According to DFT (PBEsol), CsRbAg6Te4 in C2/m (-0.8% uniaxial strain along [001]) (remark: doubtful: the result may have an error that comes from the set-up or the analysis) has a hole effective mass mh* harmonically averaged over directions of 0.463 m₀. At the r2SCAN meta-GGA level, Ca2Al2O5 in Immm (remark: doubtful) shows a hole effective mass mh* harmonically averaged over directions of 1.602 m₀. According to r2SCAN meta-GGA, Bi1 C3 Lu1 N6 in R3, No. 146 (biaxial ε∥ = +1%, (0001) plane) (remark: doubtful) has a hole effective mass mh* harmonically averaged over directions of 1.901 m₀. At the HSE06+D3 level, SiCl3 in R-3 (+1.5% shear strain between [1-100] and [11-20]) (remark: doubtful) shows a hole effective mass mh* harmonically averaged over directions of 2.430 m₀. According to TASK, hafnium(IV) sulfide (HfS2) in P42/nmc, No. 137 has a hole effective mass mh* harmonically averaged over directions of 0.471 m₀. At the rVV10 level, CTe2 in Pa-3 shows a hole effective mass mh* harmonically averaged over directions of 0.594 m₀, a modulus of rigidity (Hill average) of 3.34 GPa, a Young's modulus E in the Hill approximation of 9.06 GPa, a C11 of 14.35 GPa and a C12 of 8.66 GPa. According to DFT (PBEsol), Cd1 Cu2 Ga2 S6 Zn1 in P1, No. 1 (biaxial ε∥ = -2.4%, (001) plane) has a hole effective mass mh* harmonically averaged over directions of 0.329 m₀, an E_strained − E_unstrained of 11.15 meV/atom and an average in-plane normal stress (+ tensile, − compressive) of -3.895 GPa. At the DFT-LDA level, C20H12As4S4 in C2/c shows a hole effective mass mh* harmonically averaged over directions of 3.643 m₀. At the r2SCAN meta-GGA level, Al2 O7 Ti2 in C2/c, No. 15 (uniaxial strain ∥ [001]: +2.25%, transverse dimensions constant) shows a hole effective mass mh* harmonically averaged over directions of 2.381 m₀, an E_strained − E_unstrained of 3.632 meV/atom and a uniaxial stress (tension positive) of 4.793 GPa. According to vdW-DF2, Ba1 La2 O4 in Cmcm, No. 63 (uniaxial strain ∥ [100]: +0.75%) has a hole effective mass mh* harmonically averaged over directions of 1.850 m₀. At the mBJ level, Cd3 Mg3 Se5 Te1 in P3m1, No. 156 shows a hole effective mass mh* harmonically averaged over directions of 0.458 m₀. At the DFT (PBEsol) level, Ba2SrBr6 in P-62m shows a hole effective mass mh* harmonically averaged over directions of 0.925 m₀, a modulus of rigidity (Hill average) of 14.71 GPa, a Young's modulus E in the Hill approximation of 38.53 GPa, a C11 of 54.34 GPa and a C12 of 28.57 GPa. At the rev-vdW-DF2 level, Cl2 F1 La1 in R3m, No. 160 (uniaxial strain ∥ [1-100]: +0.5%) shows a hole effective mass mh* harmonically averaged over directions of 1.115 m₀, an E_strained − E_unstrained of 0.145 meV/atom and a uniaxial stress (tension positive) of 0.390 GPa. At the r2SCAN+rVV10 level, Br2 C1 Te4 in Pna21, No. 33 shows a hole effective mass mh* harmonically averaged over directions of 1.248 m₀. According to r2SCAN meta-GGA, SrNiH6 in R-3m has a hole effective mass mh* harmonically averaged over directions of 0.521 m₀ and a median optical transition energy E_med of 5.306 eV. At the r2SCAN meta-GGA level, Cd3 Pb1 Se1 Te3 in Pmm2, No. 25 (biaxial ε∥ = +1%, (001) plane) (remark: doubtful) shows a hole effective mass mh* harmonically averaged over directions of 0.830 m₀. According to MGGAC, O1 Sr2 Te1 in P4/nmm, No. 129 (at p = 4 GPa) has a hole effective mass mh* harmonically averaged over directions of 0.765 m₀ and a median optical transition energy E_med of 6.905 eV. According to DFT-LDA, Al5 In1 Sb6 in Pm, No. 6 (biaxial ε∥ = +0.5%, (001) plane) has a hole effective mass mh* harmonically averaged over directions of 0.156 m₀. At the r2SCAN+D3(BJ) level, C12 F8 N4 S2 in C2/m, No. 12 shows a hole effective mass mh* harmonically averaged over directions of 1.455 m₀. At the r2SCAN meta-GGA level, Sr2Ca2Sb2Se in I4/mmm (on the lattice of Ba2Ca2Sb2Se) shows a hole effective mass mh* harmonically averaged over directions of 0.304 m₀. At the WC level, K2TiBr4I2 in C2/m (at 6 GPa) shows a hole effective mass mh* harmonically averaged over directions of 0.614 m₀. At the DFT-LDA level, Al2 As3 Ga4 P3 in Pm, No. 6 (uniaxial strain ∥ [100]: +1.2%) shows a hole effective mass mh* harmonically averaged over directions of 0.165 m₀. According to TASK, Li1 Sc1 Se2 in P3m1, No. 156 has a hole effective mass mh* harmonically averaged over directions of 0.462 m₀. According to OFR2, C12H18Cd2Cl4N6S2 in P-1, No. 2 (remark: doubtful) has a hole effective mass mh* harmonically averaged over directions of 5.762 m₀. According to DFT (PBEsol), monoclinic aluminum orthoniobate (remark: doubtful) has a hole effective mass mh* harmonically averaged over directions of 2.841 m₀. According to SCAN, orthorhombic CsPbBr3 in Pnma has a hole effective mass mh* harmonically averaged over directions of 1.511 m₀. As measured, CsPbBr3 (Pnma) has a hole mass of 0.24 m_e (single crystal, angle-resolved photoelectron spectroscopy). At the TASK level, Hf4SnS9Se in P3m1 shows a hole effective mass mh* harmonically averaged over directions of 0.364 m₀. According to rev-vdW-DF2, C1 Cl2 F3 I1 in Cmce, No. 64 (uniaxial strain ∥ [001]: +1.2%) has a hole effective mass mh* harmonically averaged over directions of 1.414 m₀. According to HLE17, Cs2HfBr5I in I4mm (-2% biaxial strain in the (110) plane) (remark: doubtful) has a hole effective mass mh* harmonically averaged over directions of 1.305 m₀. According to r2SCAN meta-GGA, K3NaNb4O12 in Im-3m (-3.6% biaxial strain in the (111) plane) (remark: doubtful) has a hole effective mass mh* harmonically averaged over directions of 1.455 m₀ and an E_strained − E_unstrained of 37.95 meV/atom. According to rVV10, C2H4P4 in Cc, No. 9 has a hole effective mass mh* harmonically averaged over directions of 0.905 m₀. At the r2SCAN meta-GGA level, PbCd3S4 in Pm shows a hole effective mass mh* harmonically averaged over directions of 0.886 m₀ and a median optical transition energy E_med of 5.436 eV.